r2SCAN run on Ca2PtZn3Ge4 (P-4m2) finished: nearest neighbours (Zn–Ge) = 2.43 Å, nearest neighbours (Pt–Ge) = 2.54 Å, nearest neighbours (Ca–Ge) = 3.19 Å
r2SCAN run on RbEuP4O12 (P21/c) finished: shear modulus = 34.1 GPa, Young's modulus = 85.5 GPa, Poisson ratio = 0.25, density = 3.71 g/cm³, hydrostatic bulk modulus = 55.7 GPa, universal anisotropy index = 0.67
r2SCAN run on Y3Fe8Al (R3m) finished: nearest neighbours (Fe–Fe) = 2.47 Å, nearest neighbours (Fe–Al) = 2.88 Å, nearest neighbours (Y–Fe) = 2.91 Å
r2SCAN+rVV10 run on CaSiCl (No. 166) finished: hole mass (in the ab plane) = 1.4 m_e, hole mass (along c) = 0.65 m_e
r2SCAN+rVV10 shifted to the HSE06 gap run on C6H16F2N4O2 (P1) finished: onset of direct absorption at 1 per μm = 6.80 eV, calculated onset above band gap = 0.03 eV, onset of direct absorption at 10 per μm = 7.06 eV, direct absorption at 589 nm = 0.00 per μm, efficiency of an ideal solar cell 0.5 μm thick by direct absorption = 0.0 %
r2SCAN+rVV10 run on C8H4Cl2N2 (C2/c) finished: volume = 11.8 Å³ per atom [lab value: volume 12.25 Å³/atom (120 K, diffraction)]
r2SCAN run on LiInSnO₄ (No. 74) finished: energy of formation = -1.92 eV per atom
r2SCAN run on Ca₂Pt₂AlSn₃ (No. 8) finished: shear modulus = 39.5 GPa, Young's modulus = 100 GPa, Poisson ratio = 0.27, density = 8.07 g/cm³, hydrostatic bulk modulus = 66.0 GPa, universal anisotropy index = 1.0